First-principles data

With DFT (PBEsol), we obtain for Al4Co3Pt [P4/mmm] a density of states within about 0.2 eV of the Fermi level of 0.332 states/eV per atom, a shear modulus (Hill average) of 108.5 GPa, a Young's modulus (Hill average) of 274.9 GPa, an elastic constant C11 of 360.6 GPa, an elastic constant C12 of 87.60 GPa and an elastic constant C13 of 152.3 GPa.

With DFT (PBEsol), we obtain for InCu2Mg [Fm-3m] a volume of 15.4 Å³ per atom.

Calculations on Al2RhRu2Ti [Cmmm] (ε = +2.4% along [010], all other strain components zero) with HSE06 hybrid DFT (remark: without LO-TO splitting) yield a highest zone-center phonon of 329 cm⁻¹.

Calculations on Pd4Zr3Sb4 [I-42m] with HSE06 hybrid DFT yield a calculated smallest direct gap of 1.336 eV.

With WC, we obtain for MgSiO3 [R32] (pressure: 8 GPa) a calculated smallest direct gap of 5.797 eV. Measurements on MgSiO3 (enstatite, Pbca) at ambient pressure find a band gap of 8.8 eV (300 K, normal-incidence specular reflectance).

Calculations on TaW3 [Immm] with PET-OMAD-S (machine-learned potential) yield a bulk modulus of 264 GPa.

Calculations on NbB2 [Pmmn] with HSE06 hybrid DFT yield a calculated band gap of 0.00 eV. As measured, NbB2 (P6/mmm) has a band gap of 0 eV (a metal, no gap).

With LDA (VWN), we obtain for gamma-InSe [R3m] a calculated smallest direct gap of 0.180 eV. In experiments on InSe (R3m), the smallest direct gap is 1.35 eV (rhombohedral).

With rMS-RPBEl, we obtain for V6WMo [P4/mmm] a density of states within about 0.2 eV of the Fermi level of 1.441 states/eV per atom.

With PBEsol+DMFT, we obtain for BaCrNiAs2 [I-4m2] (at 12 GPa) a largest lasting moment of a d shell in the paramagnet of 1.593 μB, a largest instantaneous moment of a d shell of 2.544 μB and a mass enhancement of the quasiparticles of 2.779.

With r2SCAN meta-GGA, we obtain for PdPbF6 [R-3] a lattice constant c of 15.17 Å, a density of 5.751 g/cm³ and a mean distance to the nearest neighbour of 1.986 Å.

With EAM (force field), we obtain for Cu2Ni [Cmcm] a volume of 11.7 Å³ per atom.

Calculations on La2PtSi3 [C2] with DFT (PBEsol) yield a volume of 21.2 Å³ per atom.

With PET-OMAD-S (machine-learned potential), we obtain for Ag2ZnTiS2Te2 [Fmm2] a volume of 25.0 Å³ per atom.

Calculations on SnZnBa2 [Fm-3m] with HSE06 hybrid DFT yield a bulk modulus of 25 GPa.

Calculations on Ti6C3N2 [C2/m] with PET-OMAD-S (machine-learned potential) (remark: without LO-TO splitting) yield a highest zone-center phonon of 748 cm⁻¹.

Calculations on BaYF5 [P4/mmm] (-2.25% biaxial strain in the (001) plane) with HISS yield a calculated smallest direct gap of 9.746 eV.

Calculations on Bi2SO6 [Ccce] with evGW@r2SCAN yield a calculated smallest direct gap of 4.053 eV.

Calculations on CdHg2Zn2Se5 [R3m] (+3.6% biaxial strain in the (0001) plane) with BLYP yield a calculated band gap of 0.00 eV.

Calculations on Ti2InC [P63/mmc] (+3.6% biaxial strain in the (10-10) plane, other dimensions held) with rMS-RPBEl yield a density of states within about 0.2 eV of the Fermi level of 0.317 states/eV per atom.

With AM05, we obtain for L12 Pd3Ti (-1.5% biaxial strain parallel to (111)) (remark: doubtful: the average over energy may be far from the value at the Fermi level itself, and can even change the other way) a density of states within about 0.2 eV of the Fermi level of 0.568 states/eV per atom.

Calculations on ordered AgIn0.5Ga0.5S0.5Se1.5 [P1] with r2SCAN meta-GGA yield a calculated band gap of 0.78 eV.

Calculations on Ta3W [Immm] with DFT (PBEsol) yield an electron-phonon coupling constant λ of 0.521 and an electrons' mean free path at 300 K of 6.684 nm.

Calculations on ordered In0.5Al0.5P0.25As0.75 [P-4m2] (+2% biaxial strain parallel to (110)) with PBEsol+D4 yield a lowest optical phonon at the zone centre (negative if imaginary) of 53.97 cm⁻¹.